First-principles data

colquiriite AlCaLiF6 / vdW-DF-cx / C33: 103 GPa / C44: 49.8 GPa / C66: 38.3 GPa
Gd3Ga5O12 in Ia-3d / HSE06 / C33: 282 GPa / C44: 90.8 GPa / C66: 90.8 GPa; vs expt.: C44 = 90.42 GPa (garnet, single crystal)
Pd / MS2 / C33: 260 GPa / C44: 84.0 GPa / C66: 84.0 GPa; vs expt.: C44 = 71.7 GPa (single crystal, 300 K, adiabatic)
rock salt SnTe / HSE06+D3 / C33: 160 GPa / C44: 20.5 GPa / C66: 20.5 GPa; vs expt.: C44 = 11.72 GPa (298 K)
wurtzite CuH / r2SCANh / C33: 166 GPa / C44: 39.2 GPa / C66: 37.5 GPa
NdPO4 in P2_1/c, monoclinic / r2SCAN+D3 / C33: 214 GPa / C44: 58.7 GPa / C66: 55.5 GPa
AlYO3 perovskite / r2SCAN+rVV10 / C33: 394 GPa / C44: 149 GPa / C66: 172 GPa
B2 AgMg / optB88-vdW / C33: 85.0 GPa / C44: 46.8 GPa / C66: 46.8 GPa; vs expt.: C44 = 47.55 GPa (single crystal, 300 K, ultrasonic pulse-echo)
ε-CoSi / vdW-DF2 / C33: 266 GPa / C44: 96.1 GPa / C66: 96.1 GPa; vs expt.: C44 = 115.9 GPa (single crystal, 300 K)
L12 Ni3Si / vdW-DF2 / C33: 242 GPa / C44: 93.7 GPa / C66: 93.7 GPa
BaV2O6·H2O in P2_12_12_1, orthorhombic / vdW-DF2 / C33: 35.3 GPa / C44: 13.1 GPa / C66: 24.8 GPa
lacunar spinel V4GaS8 in F-43m, cubic / r2SCAN+D4 / C33: 143 GPa / C44: 59.7 GPa / C66: 59.7 GPa